{"formula": "Co7Al", "sg": "Fm-3m, No. 225", "case": "+1.6% (001) biaxial strain", "xc": "GGA-PBEsol", "magnetic moment per atom [Bohr magnetons per atom]": 1.23}
{"formula": "Cr2Br7Cl", "sg": "Cm", "case": "on the lattice of Mo2Br7Cl", "xc": "r²SCAN", "magnetic moment per atom [Bohr magnetons per atom]": 0.40}
{"formula": "SrBiFeZrO6", "sg": "R3, No. 146", "xc": "GGA-PBEsol", "remark": "not the ground state", "magnetic moment per atom [Bohr magnetons per atom]": 0.50}
{"formula": "Co7Ni5", "sg": "Pmm2", "xc": "GGA-PBEsol", "magnetic moment per atom [Bohr magnetons per atom]": 1.22}
{"formula": "LaIrSbO6", "sg": "P312", "case": "-1.5% biaxial strain in the (0001) plane", "xc": "vdW-DF2", "magnetic moment per atom [Bohr magnetons per atom]": 0.11}
{"formula": "MnFe3B4", "sg": "Cm, No. 8", "xc": "HISS", "magnetic moment per atom [Bohr magnetons per atom]": 1.25}
{"formula": "LaCrCl2F4", "sg": "I4/mmm, No. 139", "case": "-1% (001) biaxial strain", "xc": "HSE", "magnetic moment per atom [Bohr magnetons per atom]": 0.38}
{"formula": "FeCuO3", "sg": "R-3, No. 148", "xc": "GGA-PBEsol", "magnetic moment per atom [Bohr magnetons per atom]": 0.00}
{"formula": "NaAu3MnTe4", "sg": "P-43m, No. 215", "xc": "LDA", "magnetic moment per atom [Bohr magnetons per atom]": 0.35}
{"formula": "MnAgGa2", "sg": "P4/mmm, No. 123", "xc": "WC", "magnetic moment per atom [Bohr magnetons per atom]": 0.54}
{"formula": "MnC18N5H16O4", "sg": "P-1, No. 2", "case": "uniaxial strain ε = +3% along [001]", "xc": "r²SCAN", "magnetic moment per atom [Bohr magnetons per atom]": 0.09}
{"formula": "Y2Ru2O7 pyrochlore", "case": "-1.5% strain along the [001] axis, no transverse cell relaxation", "xc": "r²SCAN", "magnetic moment per atom [Bohr magnetons per atom]": 0.36}
{"formula": "C4H12Br4CuN2", "sg": "C2/c", "case": "at 12 GPa", "xc": "HISS", "magnetic moment per atom [Bohr magnetons per atom]": 0.04}
{"formula": "rock salt NpS", "case": "+2.4% (001) biaxial strain", "xc": "GGA-PBEsol", "magnetic moment per atom [Bohr magnetons per atom]": 1.96}
{"formula": "MnZn2", "sg": "Pmn2_1, No. 31", "xc": "r²SCAN", "magnetic moment per atom [Bohr magnetons per atom]": 0.00}
{"formula": "Pt3Fe2Ni2", "sg": "Imm2", "case": "at 15 GPa", "xc": "r²SCAN", "magnetic moment per atom [Bohr magnetons per atom]": 1.19}
{"formula": "HMnOI", "sg": "Cmc2_1, No. 36", "xc": "SOGGA11", "magnetic moment per atom [Bohr magnetons per atom]": 0.00}
{"formula": "MnCo", "sg": "Pm-3m", "xc": "rSCAN", "magnetic moment per atom [Bohr magnetons per atom]": 2.04}
{"formula": "Hf4Ru3Co", "sg": "Pmmm", "xc": "PBEsol+SOC", "magnetic moment per atom [Bohr magnetons per atom]": 0.08}
{"formula": "cubic Laves phase HfFe2", "xc": "WC", "magnetic moment per atom [Bohr magnetons per atom]": 1.08, "measured": "saturation moment per atom 1.12 μB (4.2 K, saturation magnetization)"}
{"formula": "Fe7Pd9", "sg": "I4/mmm", "xc": "HSE", "remark": "not the ground state", "magnetic moment per atom [Bohr magnetons per atom]": 0.25}
{"formula": "Sc2CoCrO6", "sg": "R-3", "xc": "BEEF-vdW", "magnetic moment per atom [Bohr magnetons per atom]": 0.30}
{"formula": "Gd2AgZn", "sg": "P4/mmm", "case": "-2% biaxial strain in the (001) plane", "xc": "PBEsol+U", "magnetic moment per atom [Bohr magnetons per atom]": 3.74}
{"formula": "CdMnSSe", "sg": "Pmm2", "case": "spins alternating (010) planes", "xc": "SCAN+rVV10", "magnetic moment per atom [Bohr magnetons per atom]": 0.00}